Within r²SCAN+rVV10, LuInSe$_2$ (R3m, #160) ((0001) biaxial strain, ε = +1%) is found to have a calculated E$_g$ (direct) of 1.936 eV.
Sr$_2$BiCl (R$\bar{3}$m, #166) was studied in HSE12, where its calculated E$_g$ (direct) equals 1.339 eV and its harmonic average of the effective mass of holes over crystal directions equals 0.416 m₀.
Within DFT (PBEsol), GeCO2Cl (C2/m) is found to have a calculated E$_g$ (direct) of 2.555 eV.
Within evGW@r²SCAN, LiCuAl$_2$Se$_4$ (I$\bar{4}$, #82) is found to have a calculated E$_g$ (direct) of 3.338 eV.
Na$_2$LiTlI$_4$ (Cmmm, #65) (+1% biaxial strain in (010), no Poisson relaxation) was studied in DFT-LDA, where its calculated E$_g$ (direct) equals 3.060 eV.
Within HSE06 hybrid DFT, CsAuF6 (R-3) is found to have a calculated E$_g$ (direct) of 4.540 eV.
SiP (R3m, #160) (under 1 GPa pressure) was studied in HSE12s, where its calculated E$_g$ (direct) equals 2.594 eV. When SiP (Cmc21) at ambient pressure is measured, the band gap is 1.71 eV.
Within PBE0@PBE, ordered Cd$_{0.5}$Hg$_{0.25}$Zn$_{0.25}$Te (P$\bar{4}$m2, #115) is found to have a calculated E$_g$ (direct) of 1.863 eV.
Sn$_2$PbSi$_5$ (P$\bar{4}$2m, #111) (ε_[001] = -1.5%, uniaxial) was studied in r2SCAN meta-GGA (remark: doubtful: the gap is so narrow that the bands may be crossed or inverted), where its calculated E$_g$ (direct) equals 0.090 eV.
HgPb$_3$Se$_3$Te (R3m, #160) was studied in HSE06 hybrid DFT, where its calculated E$_g$ (direct) equals 1.475 eV.
Within DD-RSH-CAM, ordered CsO$_4$I$_{0.5}$Br$_{0.5}$ (I$\bar{4}$m2, #119) ((001) biaxial strain, ε = +0.5%) is found to have a calculated E$_g$ (direct) of 8.161 eV.
Within r2SCAN meta-GGA, BaCdH2O2F2 (Pm) is found to have a calculated E$_g$ (direct) of 3.796 eV.
Ba$_2$TcH$_7$ (Cm, #8) ([001], [010] shear strain component = +6.75%) was studied in B1WC, where its calculated E$_g$ (direct) equals 2.890 eV, its strain energy per atom equals 1.711 meV per atom and its shear stress component equals 0.571 GPa.
Within HSE06 hybrid DFT, La$_4$S$_2$TeSeH$_4$ (C2/m, #12) ((010) biaxial strain, ε = +1.5%) is found to have a calculated E$_g$ (direct) of 2.791 eV.
Within HISS+SOC, ordered Ge$_{0.375}$Si$_{0.625}$ (R3m, #160) is found to have a calculated E$_g$ (direct) of 1.763 eV.
ordered Zr$_{0.25}$Ti$_{0.75}$S$_2$ (R$\bar{3}$m, #166) was studied in HSE12s, where its calculated E$_g$ (direct) equals 0.854 eV.